Computed values

| compound | symmetry | system | method | result | observed |
|---|---|---|---|---|---|
| RbNbS2 | P-6m2 | - | r²SCAN+rVV10 | volume 20.9 A^3/atom | - |
| RbTlEr4Ta2W4O24 | P21 | - | PBE0 | calculated density 5.42 g/cm^3; energy relative to competing phases 52 meV atom⁻¹ | - |
| Nb1 Ni6 Ta1 | Pmm2 | - | r2SCAN | bulk modulus K 237 GPa | - |
| NiAs-type TiSe | P6$_{3}$/mmc | - | r²SCAN+D4 | ω$_{p}$,mid/ω$_{p}$,max (principal values) 0.97; fraction of incident solar radiation absorbed by a flat surface 50 %; −ε′/ε″ (633 nm) 0.16; reflectance (633 nm) 49 % | - |
| N4 O1 Ti5 | C2/m | - | r2SCAN | bulk modulus K 275 GPa | - |
| La6AgIn3Se14 | P3 | - | r2SCAN | bulk modulus K 45 GPa | - |
| SrY5P2S4 | P-3m1 | - | r2SCAN | shear modulus μ 55 GPa; Young's modulus E 135 GPa | - |
| LaAg4Cd7 | I41/a | - | r2SCAN | minimum optical vibrational frequency 28 cm⁻¹; frequency of the highest optical mode at q = 0 neglecting LO–TO splitting 164 cm⁻¹; ν(La) for oscillation in unison with its own images 69 cm⁻¹ | - |
| Be1 Cd3 Se4 | P$\bar{4}$3m | - | r²SCAN+rVV10 | largest eigenvalue of κ$_{lat}$ (r2SCAN, phonon BTE, T = 300 K) 5.17 W/mK | - |
| Cu1 Se1 Te1 | P3m1 | - | vdW-DF3-opt2 | calculated density 7.18 g/cm^3; energy relative to competing phases 36 meV atom⁻¹; DOS at the Fermi level 0.50 per eV per atom | - |
| Al2 Re1 | P6$_{2}$22 | - | r2SCAN | calculated density 9.29 g/cm^3; energy relative to competing phases 41 meV atom⁻¹; cohesion energy 5.24 eV per atom; DOS at the Fermi level 0.52 per eV per atom | - |
| Na5 S4 V1 | Pbca | - | HSE06 | calculated E$_{gap}$ 2.77 eV | - |
| Ba3 Bi2 | Pnma | temperature: 300, bands: hse06, carriers: holes, doping: 19 | r²SCAN's bands fitted to HSE06's (with spin-orbit coupling) | E$_{g}$ used (HSE06+SOC) 0.32 eV | - |
| N2 Nb1 Sc1 | R$\bar{3}$m | - | PBEsol | volume 10.7 A^3/atom | - |
| Ag2 Cs3 Li1 Si3 Te9 | P2$_{1}$3 | temperature: 300 | Boltzmann equation in PET-MAD, on a structure that the potential relaxed and DFT didn't | off-diagonal fraction κ$_{OD}$/κ$_{L}$ at room temperature (phonon Boltzmann transport, MLFF) 67.66 %; MLIP-BTE ratio of four-phonon to total scattering for heat-conducting modes at room temperature 13.6 %; phonon mean free path at 50% cumulative lattice thermal conductivity at room temperature (BTE, machine-learning potential) 9.0 nm; lattice contribution to the a-axis thermal conductivity at room temperature (MLFF + BTE) 0.16 W/mK; phononic thermal conductivity κ$_{ph}$ parallel to the crystallographic b axis at room temperature from the BTE with a machine learning potential (MLP) 0.16 W/mK; lattice contribution to the c-axis thermal conductivity at room temperature from Boltzmann transport theory with a machine learning potential (MLP) 0.16 W/mK | - |
| Be7 Cd2 Te10 Zn1 | P$\bar{4}$m2 | - | r²SCAN+rVV10 | calculated density 5.35 g/cm^3; energy relative to competing phases 36 meV atom⁻¹; cohesion energy 3.26 eV per atom | - |
| TlRh5S8 | P-1 | temperature: 600, bands: hse06, carriers: holes, doping: 19 | AMSET without the carriers' screening of phonons (r²SCAN's bands fitted to HSE06's, with spin-orbit coupling) | μ$_{h}$ (AMSET, 600 K) 9 cm²/(V s); AMSET-calculated p-type mobility at 600 K along the axis with the second-highest mobility 8 cm²/(V s); ratio of POP to total scattering rate for holes in the pristine crystal at T = 600 K 96 %; intrinsic hole–polar-phonon scattering rate at 600 K 157.7 per ps; hole mobility at p = 10¹⁹ cm⁻³ and 600 K (AMSET) 8 cm²/(V s); electrical conductivity σ computed with AMSET for 10¹⁹ cm⁻³ hole doping at 600 K 13 S/cm | - |
| Ge8 S1 Zn1 | Imm2 | - | r2SCAN | net spin moment 0.00 μB/atom | - |
| Al10 Li5 N20 Nb3 V2 | P2$_{1}$/m | - | r2SCAN | net spin moment 0.00 μB/atom | - |
| beta-B$_{2}$O$_{3}$ | - | - | r2SCAN | bulk modulus K 174 GPa | bulk modulus 169 GPa (powder, synchrotron X-ray diffraction in a diamond anvil cell) |
| Ca1 Li2 Nb4 O8 | P2/m | - | r2SCAN | E$_{form}$ -2.73 eV per atom | - |
| Sr2LaO3 | Immm | - | r²SCAN+rVV10 | difference in %R between polarizations (λ = 633 nm) 17 points; average interband ε$_{2}$ from 800 to 2500 nm 0.3; ⟨σ$_{abs}$⟩/V over the 700–1350 nm band for a small sphere in H₂O 52.7 μm² per μm³; ⟨σ$_{abs}$⟩/V over the 400–700 nm band for a small sphere in H₂O 10.9 μm² per μm³ | - |
| Al1 B2 O6 W1 | R$\bar{3}$ | - | r²SCAN+U | shear modulus μ 115 GPa; Young's modulus E 293 GPa | - |
| AgZnInTe3 | Cm | - | HSE06 | calculated E$_{gap}$ 1.01 eV | - |
| S1 Se1 Tl2 | Fmmm | - | AMSET (on HSE06's bands) | μ$_{e}$ in the photodiode 59.2 cm²/(V s); mobility μ$_{p}$ of holes in the photodiode material 26.8 cm²/(V s) | - |
| Be4 Mo1 O7 | F$\bar{4}$3m | - | at 0 K, r²SCAN | largest component of the clamped Pockels tensor 1.97 pm/V; n³r^S in the optimum orientation 18.9 pm/V; maximum ratio of clamped n³r to the dielectric constant in the field direction 1.07 pm/V | - |
| Hf1 Lu4 O8 | Cmc2$_{1}$ | - | PBE0 | E$_{form}$ -3.66 eV per atom | - |
| Be3 Ni4 Si2 | R$\bar{3}$m | (11$\bar{2}$0) facet, no spin | PBEsol | work function φ 5.05 eV | - |
| Ag3 Au3 Ge10 P12 | R3m | - | r²SCAN+rVV10 | volume 19.8 A^3/atom | - |
| Ge1 Te2 | I$\bar{4}$2d | - | r²SCAN+rVV10 | calculated density 5.36 g/cm^3; energy relative to competing phases 25 meV atom⁻¹; cohesion energy 3.04 eV per atom | - |
| Ge2 N6 Ti1 Zn3 | Pna2$_{1}$ | - | Meep, on r²SCAN with the gap of HSE06 | flat-lens zone efficiency at λ = 532 nm 55 % | - |
| Co4 Mn19 S14 | Amm2 | - | r2SCAN | volume 19.1 A^3/atom | - |